First-principles data

HgO (mercuric oxide) [P6$_{3}$mc] by SCAN → computed E$_{gap}$ 0.00 eV; vs lab value: HgO (Pnma): band gap 1.9 eV (powder)
MgZn$_{3}$Se$_{4}$ (magnesium zinc selenide) [Cm], Cm order with 46% unlike pairs by DFT (r2SCAN) → relative energy vs. the Cm ordering with 42% heteroatomic pairs -1.318 meV atom⁻¹
C$_{12}$H$_{24}$MnN$_{6}$O$_{2}$S$_{4}$ [P2$_{1}$/c] by r²SCAN+D3(BJ) → min. S–1NN distance 1.618 angstrom, largest S–ligand distance in the first coordination shell 1.633 angstrom
Pb$_{2}$Zr$_{3}$O$_{8}$ (lead zirconium oxide) [C2/m], +1.5% biaxial strain in the (010) plane, other dimensions held by MN12-SX → computed E$_{gap}$ 4.36 eV
SrNiPdGaSi [Pma2] by DFT (LDA) → density of electronic states g(E) within roughly 0.4 eV on either side of the Fermi level 0.602 states/eV per atom
TiOsFeAl [F-43m] by PBEsol+DMFT → largest lasting magnetic moment of any d shell in the paramagnetic regime 0.628 Bohr magnetons, highest instantaneous on-site magnetic moment of the d electrons 1.825 Bohr magnetons, quasiparticle mass enhancement factor m*/m$_{b}$ 1.489
BaSeBr [Immm] by PET-OMAD-S (machine-learned potential) → lowest q = 0 optical phonon frequency ν$_{opt}$ (minus sign if imaginary) 43.94 cm⁻¹
Nb-Ni compound NbNi [P4/mmm], on the lattice of NbPd by DFT (PBEsol) → reflectance at 589 nm 57.76 %, index of refraction n for 589 nm light 2.598, imaginary part of the refractive index at 589 nm 3.414, index of refraction n for 193 nm light 0.909, imaginary part of the refractive index at 193 nm 1.980
LaGeNbO$_{6}$ [P-31c] by DFT (r2SCAN) → c$_{33}$ 180.8 GPa, c$_{44}$ 55.41 GPa, Poisson's ratio ν$_{H}$ in the Hill approximation 0.333, v$_{L}$ (polycrystal) 6.397 km s⁻¹, transverse elastic wave velocity in the polycrystal 3.200 km s⁻¹, Debye temperature Θ$_{D}$ from the average sound velocity 451.8 K
InGaP$_{2}$ (indium gallium phosphide) [P3m1] by DFT (PBEsol) → lowest q = 0 optical phonon frequency ν$_{opt}$ (minus sign if imaginary) 60.26 cm⁻¹
HfTi$_{3}$O$_{8}$ (hafnium titanium oxide) [Immm], +1.6% uniaxial strain along [100] by r²SCAN+D3(BJ)-ATM (remark: doubtful) → CBM effective mass 1.10 m_0
BaAgAlF$_{6}$ (barium silver aluminum fluoride) [P312], at 6 GPa by DFT (r2SCAN) → a 5.690 angstrom, mass density 4.860 g cm⁻³, nearest-neighbor distance averaged over all atoms 1.939 angstrom, min. F–1NN distance 1.795 angstrom, largest F–ligand distance in the first coordination shell 1.795 angstrom, relative change in volume ΔV/V$_{0}$ -9.327 %
BiNa$_{2}$RbFr$_{3}$As [P3m1] by hybrid DFT (HSE06) → computed minimum direct band gap 0.207 eV
C$_{28}$H$_{30}$O$_{2}$S$_{2}$ [P-1], at 1.5 GPa by r²SCAN+D4 → hole effective mass m$_{h}$* harmonically averaged over directions 1.763 m_0
LaBi (lanthanum bismuthide) [P4/mmm], at 6 GPa by TM → mean atomic volume 28.7 Å3/atom
MgZn4S3Se2 [R3m] by HSE12 → computed E$_{gap}$ 2.89 eV
BiSbSe$_{3}$ [P2$_{1}$/m] by DFT (r2SCAN) (remark: doubtful) → hole effective mass m$_{h}$* harmonically averaged over directions 0.433 m_0
SnHgNa$_{2}$S$_{2}$Te$_{2}$ [Fmm2], +1% uniaxial strain along [001] by hybrid DFT (HSE06) → mean atomic volume 32.6 Å3/atom
Al$_{3}$Cu$_{2}$NiHfSc$_{2}$ [Amm2], +1.2% biaxial strain in the (001) plane by DFT (r2SCAN) → computed E$_{gap}$ 0.00 eV
Mg2Hg2ZnTe5 [I-4m2] by MACE-MPA-0 (machine-learned potential) → heat of formation -0.52 eV per atom
Al$_{2}$Ir$_{2}$FeMnZr$_{2}$ [P-4m2] by DFT (PBEsol) → density of electronic states g(E) within roughly 0.2 eV on either side of the Fermi level 0.673 states/eV per atom, spin polarization near the Fermi level -78.74 %, maximum site-projected spin moment 0.995 Bohr magnetons, MAE per atom (> 0 for easy axis) -0.049 meV atom⁻¹, uniaxial magnetocrystalline anisotropy constant K$_{u}$ (positive for easy axis) -0.532 MJ/m³, μ$_{orb}$ of the most magnetic element 0.057 Bohr magnetons
TiZrO$_{4}$ (titanium zirconium oxide) [C2/m], +3% uniaxial strain along [001] by DFT (r2SCAN) → photon energy at which the absorption coefficient reaches 10 μm⁻¹ 3.867 eV, reflectance at 589 nm 15.36 %, index of refraction n for 589 nm light 2.289, imaginary part of the refractive index at 589 nm 0.000, index of refraction n for 193 nm light 2.293, imaginary part of the refractive index at 193 nm 1.131; vs lab value: TiZrO4 (Pbcn): refractive index 2.2 (film, at 500 nm)
Zr3TiIn2C2 [P3m1] by r²SCAN+rVV10 → mean atomic volume 17.4 Å3/atom
Co$_{3}$MoSiGe$_{3}$ [P1], at 5 GPa by BEEF-vdW → density of electronic states g(E) within roughly 0.2 eV on either side of the Fermi level 0.844 states/eV per atom